First-principles data

orthorhombic Ta-Ti compound Ta₃Ti (space group Cmmm) by DFT (PBE) → heat of formation 0.0 eV/atom
monoclinic NiNbZrHfSi₄ (space group Pm), (1,1) superlattice by PET-OMat-S (machine-learned potential) → incompressibility 148 GPa
hexagonal Mo-Ru-Co compound MoRu₂Co (space group P6̄m2) by MACE-MPA-0 (machine-learned potential) → G_VRH 106.2 GPa, E_Hill 283.6 GPa, C11 427.4 GPa, C12 216.0 GPa, C13 199.5 GPa, C33 495.2 GPa
indium sulfide (InS), atomically thin sheet, bilayer, 0° twist, S atop S by PBE+D3(BJ) → E_vac − E_CBM 4.7 eV
CoNiCu2 (space group P2/m), 1 + 1 superlattice by DFT (PBEsol) → average DOS within approximately ±0.4 eV of the Fermi level 0.839 states/eV per atom, spin polarization P close to the Fermi level -57.23 %, maximum local spin moment 1.787 μB
trigonal CdZnSeTe (space group P3m1), (3,3) superlattice by Stillinger-Weber (force field) → V/N 28 Å3/atom
Sb₂SeTe₂, atomically thin sheet, double layer, interlayer rotation 180°, Se at the Te top site by HSE06@PBE → calculated VBM–CBM gap 0.7 eV
InSbSeTe₂, atomically thin sheet, double layer, interlayer rotation 180°, Te at the Se top site by PBE+D3(BJ) (remark: doubtful) → E_vac − E_CBM 5.2 eV
hexagonal V-Mn-Sn compound V₃Mn₃Sn₂ (space group P6̄m2) by DFT (PBEsol) → average DOS within approximately ±0.4 eV of the Fermi level 0.901 states/eV per atom, spin polarization P close to the Fermi level 8.15 %, maximum local spin moment 1.525 μB
MoSeTe, atomically thin sheet, double layer, interlayer rotation 180°, Se at the Te top site by PET-MAD-S 1.6+D3(BJ) (machine-learned potential) → adhesion energy between the two layers 0.297 J m-2
monoclinic Sn₂Zr₂S₄SeTe₃ (space group Cm), (1,1) superlattice by DFT (PBEsol) → V/N 27 Å3/atom
BiSbS₃, atomically thin sheet, bilayer, 0° twist, S atop S by r²SCAN+D3(BJ) (remark: doubtful) → IP 6.2 eV
tetragonal ordered Mo₀.₅W₀.₅O₃ (space group P4mm), (1,1) superlattice by r2SCAN meta-GGA (remark: doubtful) → harmonic mean of the directional hole effective masses 1.596 m₀
hexagonal Ti-Au compound TiAu (space group P6̄m2), (3,3) superlattice by DFT (PBE) → average DOS within approximately ±0.4 eV of the Fermi level 0.875 states/eV per atom
rhombohedral Zn₂PI (space group R3m) by DFT (PBEsol) → V/N 25 Å3/atom
Zr2HfTaGe4 (space group Pmmm), 1 + 1 superlattice by DFT (PBE) → heat of formation -0.4 eV/atom
InPN₂, atomically thin sheet, parallel bilayer, N-on-In stacking by PBE+D3 → average DOS within approximately ±0.2 eV of the Fermi level 0.216 states/eV per atom
orthorhombic yttrium aluminum indium nitride (Y₄AlInN₆) (space group Pmmm), (1,1) superlattice by PBE0@PBE → calculated VBM–CBM gap 2.8 eV
gold indium selenide (AuInSe₂), atomically thin sheet, double layer, interlayer rotation 180°, Au at the Se top site by PBE+D3(BJ) → lattice parameter a 4.326 Å, mean distance to the closest neighbouring atom 2.581 Å, out-of-plane distance between the outermost atoms 10.55 Å, center-to-center interlayer distance 6.845 Å
hexagonal Pd-Pt-Au compound PdPtAu₂ (space group P6̄m2), (3,3) superlattice by DFT-LDA → ρ 18.50 g/cm3, mean distance to the closest neighbouring atom 2.773 Å, lattice parameter a 2.773 Å, length of lattice vector c 28.12 Å, mean nearest-neighbour (NN) distance of platinum for a coordination number of 12 2.818 Å, mean nearest-neighbour (NN) distance of palladium for a coordination number of 12 2.793 Å
orthorhombic In₄AsPSb₂ (space group P222), (3,3) superlattice by DFT (PBE) → calculated VBM–CBM gap 0.0 eV
SrPbPI, sheet by rev-vdW-DF2 (remark: doubtful) → E_vac − E_CBM 5.2 eV
monoclinic Co-Ag-Au-Zn compound Co₄AgAuZn₂ (space group P2₁/m), (2,2) superlattice by PET-OMat-S (machine-learned potential) → heat of formation 0.2 eV/atom
tetragonal ScLuCsCAs (space group P4mm), (1,1) superlattice by HSEsol → calculated VBM–CBM gap 1.3 eV
orthorhombic scandium aluminum nitride (Sc₂AlN₃) (space group Immm) by DFT-LDA → harmonic mean of the directional hole effective masses 0.388 m₀
FeCoPt4Ni2 (space group Pmmm), 2 + 2 superlattice by DFT (PBEsol) → V/N 13 Å3/atom
A-type Gd₂O₃ by rigid-ion Morse (force field) → V/N 15 Å3/atom; vs expt.: Gd2O3 (Ia-3): volume = 15.70 Å³/atom (diffraction)
ordered GaTe₀.₅Se₀.₅, atomically thin sheet, parallel bilayer, Te-on-Ga stacking by HSE06 hybrid DFT (remark: doubtful) → E_vac − E_CBM 4.2 eV
orthorhombic GaAlAsP (space group Pmm2), (2,2) superlattice by r2SCAN meta-GGA → harmonic mean of the directional hole effective masses 0.246 m₀
monoclinic platinum nickel palladium germanide (Pt₂NiPdGe₄) (space group Pm), (1,1) superlattice by DFT (PBE) → V/N 16 Å3/atom
NbS2, sheet, two layers, parallel, S over S by DFT-LDA → work function Φ 6.3 eV
Ge₂Sb₂S₅, atomically thin sheet, parallel bilayer, S-on-Sb stacking by r²SCAN+rVV10 → lattice parameter a 3.845 Å, mean distance to the closest neighbouring atom 2.668 Å, out-of-plane distance between the outermost atoms 28.37 Å, center-to-center interlayer distance 15.68 Å